Simulation summary

- aluminium oxyhydroxide (AlO(OH)) (space group No. 31): rev-vdW-DF2 bulk modulus B0 167 GPa; vs expt.: bulk modulus = 162.9 GPa (single crystal, Brillouin scattering)
- niobium triselenide (NbSe3) (space group No. 11): optB86b-vdW bulk modulus B0 45 GPa
- rock-salt rubidium chloride: optB86b-vdW bulk modulus B0 18 GPa; vs expt.: bulk modulus = 15.6 GPa (ultrasonic)
- triclinic copper(II) tungstate (space group No. 2): HSE06, Reuss's bound, as under hydrostatic pressure bulk modulus B0 60 GPa; vs expt.: bulk modulus = 139 GPa
- bismuthinite (bismuth(III) sulfide) (space group No. 62): r²SCAN bulk modulus B0 28 GPa; vs expt.: bulk modulus = 36.6 GPa
- spinel zinc thiochromite (space group No. 227): revPBE bulk modulus B0 80 GPa; vs expt.: bulk modulus = 96 GPa (300 K, synchrotron powder XRD in a diamond anvil cell with helium)
- rock-salt magnesium sulphide (space group No. 225): AM05 bulk modulus B0 76 GPa; vs expt.: bulk modulus = 78.9 GPa (powder, high-pressure equation of state)
- beta-HfB2O5, using the r²SCAN-relaxed structure: RPA bulk modulus B0 255 GPa; vs expt.: bulk modulus = 223 GPa (single crystal, synchrotron single-crystal X-ray diffraction in a diamond anvil cell)
- MnWO4 (space group P2/c): optB88-vdW bulk modulus B0 131 GPa; vs expt.: bulk modulus = 131 GPa (single crystal, high-pressure single-crystal diffraction of Macavei and Schulz)
- layered LCO (space group No. 166): PBE+U bulk modulus B0 147 GPa; vs expt.: bulk modulus = 149 GPa
- rock-salt strontia (space group No. 225): r2SCAN+rVV10 bulk modulus B0 97 GPa; vs expt.: bulk modulus = 89 GPa
- antifluorite magnesium germanide: HSE06+D3 bulk modulus B0 61 GPa; vs expt.: bulk modulus = 54.6 GPa (single crystal, from measured single-crystal elastic constants)
- α-cesium chloride (space group No. 221): r2SCAN+D4 bulk modulus B0 19 GPa; vs expt.: bulk modulus = 18.2 GPa (CsCl type, 300 K, adiabatic)
- corundum-type vanadium(III) oxide: rVV10 bulk modulus B0 207 GPa; vs expt.: bulk modulus = 167.82 GPa (α-Al2O3 type (trigonal), single crystal, 298 K, isothermal, Hill average, ultrasonic pulse)
- europium hexaboride (EuB6) (space group No. 221): AM05 bulk modulus B0 158 GPa; vs expt.: bulk modulus = 141 GPa
- Tm-Zn compound TmZn (space group No. 221): PBE0 bulk modulus B0 69 GPa; vs expt.: bulk modulus = 70.7 GPa (300 K)